| compound | symmetry | case | measured | method | remark | result |
|---|---|---|---|---|---|---|
| calcite-type gallium borate | - | - | - | LDA | - | computed bandgap energy 4.43 eV |
| CdSnTe4Tl2 | I-42m | uniaxially strained by +0.75% along [110] | - | LDA | - | orientationally averaged effective hole mass (harmonic average) 0.445 m₀ |
| ZrNbC2 | R-3m | - | - | GGA-PBEsol | - | mean atomic volume 11.8 Å3/atom |
| LiPdSi2 | Cmcm | - | - | GGA-PBEsol | doubtful: it includes the strain energy of another functional's geometry | heat of formation -0.34 eV atom⁻¹ |
| Se (selenium) | R-3 | - | band gap 1.9 eV (rhombohedral (Se6 rings)) | r2SCAN+D3(BJ) | - | computed bandgap energy 1.45 eV |
| rutile chromium dioxide | P42/mnm | - | volume 9.50 Å³/atom (diffraction) | GGA-PBEsol | - | mean atomic volume 9.3 Å3/atom |
| HfO8TiZr2 | P-4m2 | - | - | GGA-PBEsol | - | computed bandgap energy 2.30 eV |
| GeHfS8Ti2 | Pmm2 | - | - | HSEsol | - | computed bandgap energy 0.87 eV |
| O2SnZn | Pmm2 | at p = 4 GPa | - | PBE+D3(BJ) | - | first-shell Sn bond distance (max.) 2.256 Å; relative volume change -11.30 % |
| AlB5P6 | Amm2 | at p = 1 GPa | - | PBE+D3(BJ) | - | mean density of states in a window of roughly ±0.4 eV centred on E_F 0.072 states/eV per atom |
| CCrNNb | R3m | - | - | PET-OMat-S (machine-learned potential) | - | heat of formation -0.45 eV atom⁻¹ |
| Hf3O8Zr | P2/m | same cell size and shape as ZrTi3O8 | - | GGA-PBE | - | computed bandgap energy 4.21 eV |
| Ge4HfO8Sn | P2/m | - | - | MACE-MPA-0 (machine-learned potential) | doubtful: it relaxed to a cell whose proportions differ from the given one's by over 8%; without LO-TO splitting | ω_max(Γ) 648 cm^-1 |
| Ba2CaS6W | I4/m | - | - | HSE06@PBE | - | computed bandgap energy 1.21 eV |
| dhcp cobalt | P63/mmc | - | Co (Fm-3m): volume 11.13 Å³/atom (diffraction) | MACE-MPA-0 (machine-learned potential) | - | mean atomic volume 10.9 Å3/atom |
| BGaP2 | P3m1 | uniaxially strained by -1% along [0001] | - | PET-MAD-S 1.6 (machine-learned potential) | - | lowest ω_opt(Γ) (< 0 if imaginary) 133.3 cm^-1 |
| HgMgS2 | R3m | - | - | SevenNet-l3i5 (machine-learned potential) | - | lowest ω_opt(Γ) (< 0 if imaginary) 49.24 cm^-1 |
| ISbSi | P3m1 | - | - | WC | - | mean density of states in a window of roughly ±0.2 eV centred on E_F 0.469 states/eV per atom; mean magnitude of the group velocity on the Fermi surface 5.642 10⁵ m/s |
| NaCl-type yttrium antimonide | - | same cell size and shape as YBi | - | AM05 | - | mean density of states in a window of roughly ±0.2 eV centred on E_F 0.148 states/eV per atom |
| CoNi2RuSi8 | Cmmm | biaxially strained by +0.75% in the (001) plane | - | GGA-PBE | - | mean atomic volume 13.7 Å3/atom |
| Ni11O13Zn2 | Immm | - | - | PBE+U | - | total magnetic moment per atom 0.08 μB per atom |
| Si3Sn | P-4m2 | biaxially strained by +3% in the (001) plane | - | r²SCAN | - | mean atomic volume 24.2 Å3/atom |
| GaPTa | P-62m | uniaxially strained by +0.5% along [0001] | - | MACE-MPA-0 (machine-learned potential) | - | mean atomic volume 15.9 Å3/atom |
| Cd3Mg3SeTe5 | P3m1 | (10-10) in-plane biaxial strain of +3.6%, no out-of-plane cell relaxation | - | r²SCAN | - | orientationally averaged effective hole mass (harmonic average) 0.363 m₀; energy relative to the unstrained structure 22.23 meV/atom; average in-plane stress (tensile positive) 2.856 GPa |
| Mo3S8W | P-6m2 | biaxially strained by +2% in the (0001) plane | - | GGA-PBE | - | electron effective mass m* 0.61 m₀ |
| VW | I41/amd | biaxially strained by -4.5% in the (001) plane | - | GGA-PBEsol | - | unit cell dimension a 5.859 Å; lattice constant c 6.404 Å; density ρ 14.19 g/cm3; average nearest-neighbor distance 2.618 Å; d_min(W–first shell) 2.618 Å; first-shell W bond distance (max.) 2.618 Å |
| In4GaSb5 | R3m | +0.5% uniaxial strain along [11-20] | - | GGA-PBE | doubtful: the k-mesh, or the interpolation on it, may be too coarse | mean density of states in a window of roughly ±0.2 eV centred on E_F 0.031 states/eV per atom |
| Fe2MnNi | P3m1 | - | - | MACE-MPA-0 (machine-learned potential) | - | C44 55.40 GPa; Poisson's ratio (Voigt–Reuss–Hill average) 0.280; longitudinal wave speed c_L in a polycrystal 5.313 km s⁻¹; transverse sound velocity v_t of the polycrystalline aggregate 2.937 km s⁻¹; Debye temperature from elastic constants 437.3 K |
| Hf2S3Se | P3m1 | - | - | GW (G0W0 from LDA) | - | computed bandgap energy 1.06 eV |
| Au3NaSe2 | P-3m1 | - | - | MACE-MPA-0 (machine-learned potential) | - | lowest ω_opt(Γ) (< 0 if imaginary) -42.78 cm^-1 |
| Si7Sn | I-42m | same cell size and shape as GeSi7 | - | GGA-PBEsol | - | G_Hill 54.76 GPa; E_Hill 140.3 GPa; C11 161.0 GPa; C12 80.44 GPa; C13 80.23 GPa |
| Ge2N4Si | Pm | - | - | PW91 | - | computed bandgap energy 3.18 eV |